Heusler Co$_{2}$TiGa was studied in rev-vdW-DF2, where its volume per atom equals 12 Å³ per atom. In the lab, Co2TiGa (Fm-3m) shows a volume of 12.50 Å³/atom (diffraction).
CuAl2-type iron digermanide was studied in revPBE, where its cell length a equals 5.952 Å and its c equals 4.969 Å. Measurements on FeGe2 (I4/mcm) find a = 5.899, c = 4.991 Å (Fe2B type).
Within vdW-DF3-opt2, rhombohedral MnPSe$_{3}$ (manganese phosphorus triselenide) (space group R-3) is found to have a spin moment per Mn atom of 4.12 μB. Measurements on MnPSe3 (R-3) find an ordered moment of 4.74 μB (for Mn, 4.2 K, neutron powder diffraction).
orthorhombic BaZnOS (barium zinc oxysulfide) (space group Cmcm) (r²SCAN-relaxed geometry) was studied in r2SCAN with independent particles and HSE06's gap, where absorption reaches 1 per μm (remark: by direct transitions alone, 0.63 eV above the indirect gap), where its calculated E$_{g}$ (optical) equals 4.04 eV. In the lab, BaZnOS (Cmcm) shows a band gap of 3.9 eV (powder, diffuse reflectance).
Within r2SCAN0, cubic GaV$_{4}$S$_{8}$ (space group F-43m) is found to have a net spin moment of 0.5 μB/atom. Experimentally, GaV4S8 (F-43m) has a saturation moment per atom of 0.062 μB.
Within G0W0@r2SCAN, orthorhombic SrSn$_{2}$Se$_{4}$ (space group Fdd2) (geometry optimized at the r²SCAN+rVV10 level) (remark: it relaxed far from the starting structure) is found to have a calculated E$_{g}$^dir of 2.26 eV.
rutile MgF2 (space group P42/mnm) was studied in MS2, where its cell length a equals 4.619 Å and its c equals 3.045 Å. In experiments on MgF2 (P42/mnm), a = 4.62 Å (tP6).
Within DD-r2SCANH with spin-orbit coupling, orpiment (arsenic trisulfide) (geometry optimized at the r²SCAN+rVV10 level) is found to have a calculated E$_{g}$^dir of 3.20 eV. Measurements on As2S3 (phase not stated) find a smallest direct gap of 2.8 eV (single crystal, absorption).
cubic HoRh (space group Pm-3m) was studied in r2SCAN0, where its cell length a equals 3.377 Å. Experiment gives it a = 3.387 Å (CsCl type).
C14 HfMn2 (space group P63/mmc) was studied in DFT-PBEsol, where its spin moment per Hf atom equals 0.05 μB and its spin moment per Mn atom equals 0.71 μB.
Within vdW-DF3-opt2, hexagonal rhenium diboride is found to have a cell length a of 2.902 Å and a c of 7.489 Å. In experiments on ReB2 (P63/mmc), a = 2.899, c = 7.475 Å (powder, 300 K, X-ray diffraction).
Within vdW-DF-cx, cubic ScF$_{3}$ (scandium fluoride) (space group Pm-3m) is found to have an isotropic shear modulus of 42.2 GPa, a tensile modulus (isotropic) of 110 GPa, a Poisson's ratio of a randomly oriented polycrystal of 0.303, a C11 of 244 GPa, a C12 of 17.9 GPa and a C13 of 17.9 GPa.